Compound, Space group, System, Functional, Remark, Result, observed
InSiTe₃, P3̄1m, "Nb-for-In substitution (NbIn), substituted fraction x = 1/6", r2SCAN+rVV10, -, lattice parameter a 7.095 Å; length of lattice vector c 7.093 Å; average distance from the dopant site to its 6 nearest neighbors 2.839 Å; change in average atomic volume -1.503 %, -
TiCoSi, P31m, -, r²SCAN, -, lattice parameter a 5.970 Å; length of lattice vector c 3.705 Å, -
Ga₄P₃As, Pm, "Si-for-P substitution (SiP) (site 5 of 6), substituted fraction x = 1/12", r²SCAN, -, lattice parameter a 6.731 Å; b-axis lattice constant 3.903 Å; length of lattice vector c 12.96 Å; average distance from the dopant site to its 4 nearest neighbors 2.384 Å; change in average atomic volume 0.518 %, -
La₂Ag₃CuSn₄, P4̄m2, -, r²SCAN, -, lattice parameter a 4.591 Å; length of lattice vector c 11.39 Å, -
MnFe2Al, I4/mmm, "In substituting for Mn, 1 in 8", GGA-PBEsol, -, lattice parameter a 3.991 Å; length of lattice vector c 5.642 Å; average distance from the dopant site to its 8 nearest neighbors 2.526 Å; change in average atomic volume 2.559 %, -
ZrSnS₃Se, Imm2, -, r²SCAN, -, lattice parameter a 7.405 Å; b-axis lattice constant 7.516 Å; length of lattice vector c 10.65 Å, -
GeSi5, Pmm2, -, r²SCAN, -, lattice parameter a 3.871 Å; b-axis lattice constant 11.63 Å; length of lattice vector c 5.471 Å, -
AlPS₂Se₂, P222, -, r2SCAN+D3(BJ), -, lattice parameter a 5.662 Å; b-axis lattice constant 5.928 Å; length of lattice vector c 9.681 Å, -
Rb₂AgRhCl₆, -, "thin (101̄0)-oriented layer, around 12 Å in thickness, indices relative to the ordered structure's axes", GGA-PBEsol, -, lattice parameter a 6.596 Å; b-axis lattice constant 6.919 Å; mean NN distance 2.559 Å; out-of-plane distance between the outermost atoms 9.774 Å, -
Ta₂Co, I4/mcm, "W-for-Ta substitution (WTa), substituted fraction x = 1/16", r²SCAN, -, lattice parameter a 6.073 Å; length of lattice vector c 4.949 Å; average distance from the dopant site to its 15 nearest neighbors 2.954 Å; change in average atomic volume -0.566 %, -
1T-hafnium disulfide, -, -, r2SCAN+rVV10, -, lattice parameter a 3.630 Å; length of lattice vector c 5.881 Å, "a = 3.622, c = 5.88 Å (C6)"
Ba2BiInSe5, Cmc21, "Ti substituting for Bi, 25% Ti", HSE, -, lattice parameter a 4.302 Å; b-axis lattice constant 19.12 Å; length of lattice vector c 13.30 Å; average distance from the dopant site to its 6 nearest neighbors 2.733 Å; change in average atomic volume -1.736 %, -
manganese aluminum, P4/mmm, -, GGA-PBEsol, -, lattice parameter a 2.729 Å; length of lattice vector c 3.423 Å, "a = 2.77, c = 3.54 Å (τ, tetragonally distorted CsCl type)"
Cd₂GeAs₄, Pnma, "Li-for-Cd substitution (LiCd), substituted fraction x = 1/8", r²SCAN, -, lattice parameter a 7.226 Å; b-axis lattice constant 7.448 Å; length of lattice vector c 12.73 Å; average distance from the dopant site to its 4 nearest neighbors 2.638 Å; change in average atomic volume -1.343 %, -
BaLaCuS₃, Pnma, "Cd-for-Cu substitution (CdCu), substituted fraction x = 1/8", r²SCAN, -, lattice parameter a 11.39 Å; b-axis lattice constant 4.256 Å; length of lattice vector c 11.90 Å; average distance from the dopant site to its 4 nearest neighbors 2.499 Å; change in average atomic volume 1.088 %, -
Ti₂Ni₉Sb, P4/mmm, "Si-for-Sb substitution (SiSb), substituted fraction x = 1/4", r²SCAN, -, lattice parameter a 3.597 Å; length of lattice vector c 10.77 Å; average distance from the dopant site to its 12 nearest neighbors 2.498 Å; change in average atomic volume -1.537 %, -
CaNbIr2Al, F222, -, r²SCAN, -, lattice parameter a 5.893 Å; b-axis lattice constant 5.894 Å; length of lattice vector c 11.09 Å; ρ_calc 9.385 g/cc; mean NN distance 2.692 Å; mean Al–neighbor distance (4 nearest neighbors) 2.562 Å, -
Ba3Zr2TiO9, P-3m1, "Gd substituting for Ba (site 2 of 2), 1 in 9", GGA-PBEsol, -, lattice parameter a 5.807 Å; length of lattice vector c 7.114 Å; change in average atomic volume -0.314 %, -
monoclinic aluminum niobate, -, "Se-for-O substitution (SeO) (site 1 of 4), substituted fraction x = 1/32", HSE, -, lattice parameter a 12.52 Å; b-axis lattice constant 3.747 Å; length of lattice vector c 6.484 Å; average distance from the dopant site to its 2 nearest neighbors 2.277 Å; change in average atomic volume 3.120 %, -
Sc₄Ru₃In, P4/mmm, "Zr-for-Sc substitution (ZrSc), substituted fraction x = 1/16", r²SCAN, -, lattice parameter a 4.589 Å; length of lattice vector c 6.731 Å; average distance from the dopant site to its 13 nearest neighbors 2.991 Å; change in average atomic volume 0.373 %, -
LaRh₃Ga₂, P6/mmm, "Hg-for-Ga substitution (HgGa), 16.7% Hg-doped", r²SCAN, -, lattice parameter a 5.662 Å; length of lattice vector c 3.873 Å; average distance from the dopant site to its 6 nearest neighbors 2.687 Å; change in average atomic volume 2.508 %, -
Y₃ZrIr₈, Cm, -, r²SCAN, -, lattice parameter a 9.184 Å; b-axis lattice constant 5.302 Å; length of lattice vector c 9.187 Å, -
NdAlH₆, R3̄m, -, GGA-PBEsol, -, lattice parameter a 6.258 Å; length of lattice vector c 6.067 Å; ρ_calc 4.291 g/cc; mean NN distance 1.802 Å; mean Nd–neighbor distance (12 nearest neighbors) 2.309 Å, "a = 6.385, c = 6.174 Å (powder, diffraction refinement)"
Y₆Cu₂Zn₃Ag, I4mm, -, r²SCAN, "doubtful: the k-mesh, or the interpolation on it, may be too coarse", lattice parameter a 4.989 Å; length of lattice vector c 21.42 Å, -
Zn₂NBr, Pna2₁, "O-for-N substitution (ON), substituted fraction x = 1/8", r²SCAN, -, lattice parameter a 6.241 Å; b-axis lattice constant 7.639 Å; length of lattice vector c 6.082 Å; average distance from the dopant site to its 4 nearest neighbors 1.982 Å; change in average atomic volume 0.486 %, -
WTi₂VC₄, P1̄, "Mo-for-W substitution (Mo_{W}), substituted fraction x = 1/4", r²SCAN, -, lattice parameter a 3.026 Å; b-axis lattice constant 5.235 Å; length of lattice vector c 5.273 Å; average distance from the dopant site to its 6 nearest neighbors 2.160 Å; change in average atomic volume -0.021 %, -
Pt3Al, P4/mbm, "Mg substituting for Al, 1 in 8", r²SCAN, -, lattice parameter a 5.475 Å; length of lattice vector c 7.899 Å; average distance from the dopant site to its 10 nearest neighbors 2.720 Å; change in average atomic volume 0.336 %, -
GdRu₄Sn₆, I4̄2m, -, GGA-PBEsol, -, lattice parameter a 6.830 Å; length of lattice vector c 9.765 Å, a = 6.852 Å (X-ray diffraction)
Y₂RuNi₃Ga₄, P4̄m2, -, r²SCAN, -, lattice parameter a 4.137 Å; length of lattice vector c 9.578 Å, -
K₃InBr₄, I4/mmm, -, HSE, -, lattice parameter a 6.667 Å; length of lattice vector c 13.37 Å; ρ_calc 3.083 g/cc; mean NN distance 3.329 Å; minimum interatomic distance 3.323 Å, -
Y₂C₃N₆, C2/m, "Lu-for-Y substitution (LuY), substituted fraction x = 1/8", r²SCAN, -, lattice parameter a 14.27 Å; b-axis lattice constant 3.765 Å; length of lattice vector c 5.212 Å; average distance from the dopant site to its 7 nearest neighbors 2.386 Å; change in average atomic volume -0.724 %, -
RhGaO4, I41md, -, r²SCAN, -, lattice parameter a 6.340 Å; length of lattice vector c 6.074 Å; ρ_calc 6.438 g/cc; mean NN distance 1.924 Å; minimum interatomic distance 1.923 Å, -